formula; space group; case; functional; remark; result; expt.
B4N2PAs; No. 160; -1.5% uniaxial strain along [0001]; DFT-HSE06; -; "computed smallest direct gap 1.680 eV; E(ε) − E(0) 3.846 meV per atom; uniaxial stress (tension positive) -9.089 GPa"; -
GeS2; No. 136; -; PET-OMAD-S (machine-learned potential); -; cell volume per atom 19.6 Å³ per atom; GeS2 (I-42d): volume 22.88 Å³/atom (diffraction)
Pb2C; No. 119; -; HISS; -; cell volume per atom 24.1 Å³ per atom; -
Ni3PtS6; No. 146; -; DFT-HSE06; -; formation energy -0.27 eV/atom; -
V3Pd6ZnCd2; Cmmm; -; DFT-r2SCAN; doubtful: the cells may be in different spin or electronic states, so their differences needn't come from the stated change; formation energy -0.32 eV/atom; -
Y2GeSe; No. 166; -; DFT (LDA); -; DOS within ~0.4 eV of EF 0.267 states/eV per atom; -
fluorite-type CoSi2; -; +2% biaxial strain in the (111) plane; r2SCAN+rVV10; -; "resistivity–mean free path product in the basal plane 9.616 10⁻¹⁶ Ω m²; ρ0λ along c 9.252 10⁻¹⁶ Ω m²; E(ε) − E(0) 11.51 meV per atom; average in-plane stress (tensile positive) 7.144 GPa"; -
KSePS; No. 9; -; DFT-PBEsol; -; bulk modulus 12 GPa; -
1T-PtS2; -; -; r2SCAN+D3(BJ); -; computed energy band gap 0.76 eV; band gap 0.95 eV (layer-type structure)
ZrS2; P63mc; -; HSE06+D3; -; computed energy band gap 1.92 eV; ZrS2 (P-3m1): band gap 1.82 eV
VHf3N; No. 221; on the lattice of Hf3TiN; DFT-r2SCAN; -; spin polarization near the Fermi level -22.23 %; -
HgCd5Te6; No. 156; -; TASK; -; electron effective mass 0.11 m₀; -
Cd3Mg3Se2Te4; No. 156; -; DFT-r2SCAN; -; "minimum optical phonon frequency ω_min at the Γ point (imaginary modes negative) 20.80 cm⁻¹; mean electronic dielectric constant ε∞ 5.851; directionally averaged long-wavelength refractive index 2.419"; -
YMg6Sr; No. 123; -; DFT-HSE06; -; cell volume per atom 27.9 Å³ per atom; -
InAlPAs; R3m; -0.5% biaxial strain in the (0001) plane; MS2; -; "E(ε) − E(0) 0.617 meV per atom; average in-plane stress (tensile positive) -0.817 GPa"; -
Al7As2Sb5; No. 160; -; MS-B86bl; -; computed smallest direct gap 0.852 eV; -